Computed values

A (11-20)-oriented surface of GaSiO<sub>3</sub> (P-31m, #162) was studied in r2SCAN, where its ionization potential (IP) equals 6.33 eV.

Within r2SCAN, YScSi<sub>2</sub>O<sub>7</sub> (C2, #5) is found to have an E<sub>f</sub> of -3.47 eV atom⁻¹.

SbSiTe3 (R-3) was studied in r2SCAN+D4, where its magnetization M equals 0.00 μB per atom.

Ca<sub>4</sub>ZrN<sub>4</sub> (P-1, #2) was studied in HSE06, where its calculated smallest valence-to-conduction band separation at the same k-point equals 2.27 eV.

In the lab, Ni0.4Co0.6 (alloy, fcc, Fm-3m) shows a saturation magnetisation of 1.4 T. Within r2SCAN, Co<sub>3</sub>Ni<sub>2</sub> (R-3m, #166) is found to have a maximum local magnetic moment of 1.97 μB, a spontaneous magnetization of 1.52 T, a spin polarization ratio at the Fermi energy (absolute value) of 70 % and an E(lowest non-FM order) − E(FM) of 18 meV per magnetic atom.

Sc3Ni8Ag (R3m) was studied in r2SCAN, quasi-harmonic to first order, where its average linear CTE at 300 K (r2SCAN) equals 11.2 ×10⁻⁶ K⁻¹, its average linear thermal expansion coefficient from 300 to 1000 K calculated with r2SCAN equals 12.0 ×10⁻⁶ K⁻¹, its mode-averaged Grüneisen parameter at 300 K calculated with the r²SCAN functional equals 1.76 and its thermal pressure coefficient αK_T at 300 K calculated with r²SCAN equals 5.25 MPa/K.

Hf<sub>4</sub>Al<sub>3</sub> (P6/mmm, #191) was studied in derived from VASP (r2SCAN) and from the RPA on formation and cohesion (on r2SCAN's orbitals), where its abs(ΔE<sub>f</sub>(RPA) − ΔE<sub>f</sub>(DFT)) equals 0.068 eV atom⁻¹.

Sc<sub>2</sub>IrO<sub>6</sub> (P321, #150) was studied in HSE06, where its cell volume per atom equals 11.6 Å^3/atom.

BaCaBiF<sub>7</sub> (P2<sub>1</sub>/c, #14) was studied in HSE06, where its calculated smallest valence-to-conduction band separation at the same k-point equals 7.09 eV.

Zr<sub>4</sub>C<sub>3</sub>N (R-3m, #166) was studied in r2SCAN, where its mass density equals 6.70 g/cm³, its signed distance to the hull of all other phases (positive above) equals 7 meV/atom, its crystal binding energy relative to isolated atoms equals 7.58 eV atom⁻¹ and its total DOS at the Fermi energy equals 0.14 per eV per atom.

Within r2SCAN, Ba<sub>4</sub>Sr<sub>2</sub>Y<sub>3</sub>Sb<sub>3</sub>O<sub>18</sub> (P1, #1) is found to have a mass density of 6.18 g/cm³, a signed distance to the hull of all other phases (positive above) of 12 meV/atom and a crystal binding energy relative to isolated atoms of 5.68 eV atom⁻¹.

Within r2SCAN, Na2RuO3 (C2/m) is found to have a mass density of 4.86 g/cm³, a signed distance to the hull of all other phases (positive above) of -14 meV/atom and a crystal binding energy relative to isolated atoms of 4.36 eV atom⁻¹.

Within PBEsol+DMFT at 600 K with a fixed double counting, paramagnetic, Nb<sub>4</sub>GaC<sub>2</sub> (P6<sub>3</sub>/mmc, #194) (double counting: fixed, bands: pbesol, kelvin: 600) is found to have an E<sub>g</sub> (DMFT, paramagnetic) of 0.0 eV, a DMFT mass renormalization of 1.09, a DMFT-calculated electronic heat capacity coefficient per f.u. of 11.1 mJ/(mol K²), a largest long-lived local moment along one axis in paramagnetic DMFT of 0.12 μB and a maximum root-mean-square z component of the instantaneous local moment in DMFT of 1.70 μB.

Within r2SCAN+rVV10, a (112)-oriented surface of Fe<sub>3</sub>Ir<sub>8</sub> (C2/m, #12) is found to have a γ<sub>surf</sub> of 2.96 J/m2.

Within r2SCAN, TbPtGe<sub>2</sub> (Immm, #71) is found to have a Pt d-projected density of states at the Fermi level of 0.149 per eV per Pt atom.

Within r2SCAN, Bi2FeO6 (P321) is found to have an E<sub>f</sub> of -1.20 eV atom⁻¹.

A (201)-oriented surface of PbGaO(BO<sub>3</sub>) (Pnma, #62) was studied in r2SCAN (remark: may be polar), where its γ<sub>surf</sub> equals 0.79 J/m2.

Experiment gives LaMn2Si2 (I4/mmm) a volume of 17.96 Å³/atom (diffraction). LaMn<sub>2</sub>Si<sub>2</sub> (I4/mmm, #139) was studied in PBEsol, where its cell volume per atom equals 16.5 Å^3/atom.

TiS (P63/mmc) was studied in r2SCAN, where its G-modulus equals 83 GPa and its modulus of elasticity equals 210 GPa.

Within the RPA on formation and cohesion (on r2SCAN's orbitals), CoIn2 (Fm-3m) (remark: from fcc In) is found to have a formation energy in the random phase approximation of 0.08 eV atom⁻¹.

YTiSbO<sub>6</sub> (P312, #149) was studied in r2SCAN, where its G-modulus equals 75 GPa and its modulus of elasticity equals 195 GPa.

Within r2SCAN+rVV10, a (130)-oriented surface of Tl<sub>4</sub>SeI<sub>2</sub> (Cmce, #64) (remark: perhaps lowered by a distortion) is found to have a γ<sub>surf</sub> of 0.16 J/m2.

Within r2SCAN, Y<sub>3</sub>Cu (Pnma, #62) is found to have a mass density of 4.96 g/cm³, a signed distance to the hull of all other phases (positive above) of 12 meV/atom, a crystal binding energy relative to isolated atoms of 4.17 eV atom⁻¹ and a total DOS at the Fermi energy of 1.04 per eV per atom.

Within r2SCAN, FeCo<sub>3</sub>Al<sub>2</sub> (P-3m1, #164) is found to have a bulk modulus K of 194 GPa.

Gd2S3-type scandium(III) oxide was studied in diffusion Monte Carlo on cohesion (with LDA's fixed nodes, against r2SCAN), where its DMC correction to E<sub>coh</sub> equals -0.16 eV atom⁻¹.

A (20-1)-oriented surface of CuBSeS (Cc, #9) was studied in r2SCAN, where its γ<sub>surf</sub> equals 0.32 J/m2.

Ca<sub>2</sub>Ga<sub>7</sub>Ge (P-4m2, #115) was studied in the RPA on formation and cohesion (on r2SCAN's orbitals), where its atomisation energy per atom within the random phase approximation (RPA) equals 2.92 eV atom⁻¹ and its formation energy in the random phase approximation equals -0.32 eV atom⁻¹.

Th5Si6 (Cmmm) was studied in r2SCAN, where its bulk modulus K equals 104 GPa.

CoPt<sub>3</sub>O<sub>6</sub> (Cmmm, #65) was studied in r2SCAN, where its mass density equals 11.03 g/cm³, its signed distance to the hull of all other phases (positive above) equals 43 meV/atom and its crystal binding energy relative to isolated atoms equals 4.64 eV atom⁻¹.

As measured, CdSiAs2 (I-42d) has a formation enthalpy of -0.193 eV/atom. chalcopyrite cadmium silicon diarsenide (I-42d, #122) was studied in r2SCAN+rVV10, where its E<sub>f</sub> equals -0.19 eV atom⁻¹.

Zr<sub>2</sub>MoIn (Fm-3m, #225) was studied in r2SCAN, where its bulk modulus K equals 135 GPa.

Within HSE06, KAg<sub>4</sub>F<sub>5</sub> (I4/m, #87) is found to have a calculated smallest valence-to-conduction band separation at the same k-point of 2.24 eV.